Computed values

DFT-r2SCAN predicts that MgAu2 [No. 139] has a mass density of 13.17 g/cm3, an energy above the convex hull of competing phases of 6 meV atom⁻¹, an atomisation energy per atom of 3.32 eV per atom and a total DOS at the Fermi energy of 0.29 per eV per atom.
r2SCAN+rVV10 predicts that K2NbRhP2 [No. 72] (remark: the crystal is unstable) has a −ΔE_rxn for O2 uptake of 16.32 eV per molecule.
DFT-r2SCAN gives AgBaSeF [No. 129] a formation enthalpy of -2.28 eV per atom.
r2SCAN+U predicts that Fr9Mn2O2F9 [No. 44] has a formation enthalpy of -2.52 eV per atom.
DFT-r2SCAN gives LiLuZnAs2 [No. 156] an elastic shear modulus of 53 GPa and an E of 129 GPa.
r2SCAN+rVV10 gives Mg2Al2Se5 [No. 9] a net magnetic moment μ of 0.00 μB/atom.
DFT-r2SCAN predicts that CsCuNi2S4 [No. 65] has a computed band-gap energy of 0.08 eV.
r2SCAN+rVV10 predicts that BaMnSb2 [No. 139] has a volume of 30.4 Å3/atom. Measurements on it find a volume of 31.22 Å³/atom (diffraction).
DFT-r2SCAN gives CrRe3B2 [Pmc21] a net magnetic moment μ of 0.00 μB/atom.
DFT-r2SCAN predicts that SmMoO3 [No. 62] has a mass density of 7.76 g/cm3 and an energy above the convex hull of competing phases of 107 meV atom⁻¹.
r2SCAN+U gives Ca4Mn3O9 [No. 44] a formation enthalpy of -2.62 eV per atom.
r2SCAN+U predicts that LiFe2O3 [No. 2] has a maximum on-site magnetic moment of 3.95 μ_B, a saturation magnetisation μ_0M_s of 0.00 T and a lowest energy among non-FM spin configurations, referenced to FM of -43 meV per magnetic atom.
r2SCAN+rVV10 predicts that B2CN2 [P3m1] has a volume of 8.8 Å3/atom.
DFT-r2SCAN gives Tb6OsIr [No. 26] a volume of 26.8 Å3/atom.
DFT-PBE predicts that trivanadium tetrasulfide [No. 12] has an elastic shear modulus of 70.3 GPa and an E of 170 GPa.
optB86b-vdW predicts that Cs3TlTeS [No. 2] has a formation enthalpy of -0.95 eV per atom.